With BEEF-vdW, we obtain for tetragonal beryllium hydride (BeH<sub>2</sub>) [No. 122] a V/N of 8.7 Å^3/atom. Measurements on BeH2 (Ibam) find a volume of 8.09 Å³/atom (diffraction).

With DFT (PBEsol), we obtain for Cs4Na4PoTe3 [I4mm] a bulk modulus of 16 GPa.

With DFT (r2SCAN), we obtain for Nb4CN2 [I-4m2] a V/N of 12.1 Å^3/atom.

Calculations on SrPtAl2 [R3m] with DFT (r2SCAN) yield an ab-plane ρ × λ of 15.78 10⁻¹⁶ Ω m².

With r2SCAN+D3(BJ), we obtain for monoclinic S<sub>5</sub>TeV<sub>2</sub>W [No. 8] a mass density of 5.585 g/cm^3, a mean distance to the closest neighbouring atom of 2.388 Å, a lattice parameter a of 12.79 Å, a b lattice parameter of 3.192 Å, a lattice parameter c of 9.892 Å and a conventional unit-cell parameter β of 122.4 deg.

Calculations on hexagonal Hf<sub>2</sub>N<sub>2</sub>Te [No. 194] with DFT (PBEsol) (remark: without LO-TO splitting) yield a maximum zone-center phonon frequency (no LO-TO splitting) of 582 cm⁻¹.

With HSEsol, we obtain for tetragonal Ba<sub>2</sub>FLaO<sub>3</sub> [No. 129] a theoretical direct band gap of 3.824 eV and a hole effective mass (harmonic mean over directions) of 1.139 m_e.

Calculations on monoclinic Cd<sub>6</sub>SSe<sub>3</sub>Te<sub>2</sub> [No. 5] with DFT (PBEsol) yield an electron effective mass m* of 0.05 m_e.